{"formula": "Fe3Pt", "sg": "I4/mmm", "xc": "MEAM (force field)", "mean atomic volume [Å³/atom]": 12.6, "experiment": "Fe3Pt (Pm-3m): volume = 12.97 Å³/atom (diffraction)"}
{"formula": "Mn3Ge", "sg": "Pm-3m", "xc": "DFT-PBEsol", "mean atomic volume [Å³/atom]": 11.6}
{"formula": "CsH2N", "sg": "P21/m", "xc": "DFT-r2SCAN", "mean atomic volume [Å³/atom]": 17.8}
{"formula": "K2Ni4Te3Se", "sg": "Amm2", "xc": "HISS", "mean atomic volume [Å³/atom]": 23.0}
{"formula": "MnCo3Ni6", "sg": "P21/m", "xc": "MEAM (force field)", "mean atomic volume [Å³/atom]": 11.1}
{"formula": "K2PbGe2Se4", "sg": "C2/m", "xc": "DFT-r2SCAN", "mean atomic volume [Å³/atom]": 28.3}
{"formula": "intermetallic TaMnNiRh5", "sg": "Pmmm", "xc": "DFT-PBEsol", "mean atomic volume [Å³/atom]": 13.4}
{"formula": "magnesium yttrium arsenide (Mg2YAs2)", "sg": "P-3m1", "xc": "PET-MAD-S 1.6 (machine-learned potential)", "mean atomic volume [Å³/atom]": 22.4}
{"formula": "Cs2IrFCl5", "sg": "I4mm", "xc": "SevenNet-0 (machine-learned potential)", "mean atomic volume [Å³/atom]": 31.4}
{"formula": "Li12As2BiP", "sg": "Imm2", "xc": "SevenNet-0 (machine-learned potential)", "mean atomic volume [Å³/atom]": 17.2}
{"formula": "intermetallic V3W5", "sg": "Im-3m", "xc": "MACE-MPA-0 (machine-learned potential)", "mean atomic volume [Å³/atom]": 15.1}
{"formula": "lutetium iridium oxide (Lu6IrO12)", "sg": "R-3", "xc": "DFT-r2SCAN", "mean atomic volume [Å³/atom]": 12.7}
{"formula": "intermetallic Sc3PdSn2", "sg": "P4/mmm", "xc": "DFT-PBEsol", "mean atomic volume [Å³/atom]": 20.5}
{"formula": "intermetallic FeCo5Pd2", "sg": "P3m1", "xc": "DFT-PBEsol", "mean atomic volume [Å³/atom]": 11.7}
{"formula": "CsAgBr2", "sg": "P4/nmm", "xc": "DFT-r2SCAN", "mean atomic volume [Å³/atom]": 36.0, "experiment": "CsAgBr2 (Cmcm): volume = 33.86 Å³/atom (diffraction)"}
{"formula": "Ca6S2OCl6", "sg": "P-31m", "xc": "r²SCAN+D3(BJ)", "mean atomic volume [Å³/atom]": 24.0}
{"formula": "Pb3Sn2SSe4", "sg": "I4/mmm", "xc": "DFT-r2SCAN", "mean atomic volume [Å³/atom]": 28.0}
{"formula": "Sr2CaZn9", "sg": "C2/m", "xc": "DFT-r2SCAN", "mean atomic volume [Å³/atom]": 19.7}
{"formula": "ordered HgS0.75Se0.25", "sg": "Pm", "xc": "HISS", "mean atomic volume [Å³/atom]": 26.2}
{"formula": "lanthanum yttrium silver oxide (La3YAg4O4)", "sg": "I4mm", "xc": "DFT-r2SCAN", "mean atomic volume [Å³/atom]": 20.5}
{"formula": "intermetallic Lu2Cu2In", "sg": "P4/mbm", "xc": "DFT-PBEsol", "mean atomic volume [Å³/atom]": 19.2}
{"formula": "In3SbTe6", "sg": "Pm", "xc": "r²SCAN+D3(BJ)", "mean atomic volume [Å³/atom]": 31.9}
{"formula": "ordered HfAl2.5Ga0.5", "sg": "C222", "xc": "BEEF-vdW", "mean atomic volume [Å³/atom]": 17.2}
{"formula": "intermetallic W3Au", "sg": "Fm-3m", "xc": "EAM (force field)", "mean atomic volume [Å³/atom]": 17.0}
{"formula": "Bi2Si2O7", "sg": "C2/m", "xc": "TPSS", "mean atomic volume [Å³/atom]": 14.2}
{"formula": "barium magnesium bismuth hydride (BaMgBiH)", "sg": "P3m1", "xc": "DFT-HSE06", "mean atomic volume [Å³/atom]": 26.7}
{"formula": "scandium copper selenide (ScCuSe2)", "sg": "P3m1", "xc": "MACE-MPA-0 (machine-learned potential)", "mean atomic volume [Å³/atom]": 21.4}
{"formula": "hafnium nitride (Hf2N)", "sg": "P-3m1", "xc": "DFT-PBEsol", "mean atomic volume [Å³/atom]": 15.2}
{"formula": "PtBiS", "sg": "P213", "xc": "DFT-r2SCAN", "mean atomic volume [Å³/atom]": 21.4}
{"formula": "intermetallic Mg6In2Ga", "sg": "P-62m", "xc": "DFT-PBEsol", "mean atomic volume [Å³/atom]": 21.5}
{"formula": "AuRhGeSeS3", "sg": "C2/m", "xc": "DFT-PBEsol", "mean atomic volume [Å³/atom]": 19.0}
{"formula": "intermetallic Ag2CuIn4", "sg": "C2/m", "xc": "PET-MAD-S 1.6 (machine-learned potential)", "mean atomic volume [Å³/atom]": 21.1}